How well do first-principles methods describe KCdZn2(BO3)2F (P-31c)?

### Volume
| source | value | notes |
|---|---|---|
| r2SCAN+rVV10 | 12.53 Å³/atom | calculated |
| r2SCAN | 12.7 Å³/atom | calculated |
| experiment | 12.81 Å³/atom | 295 K, diffraction |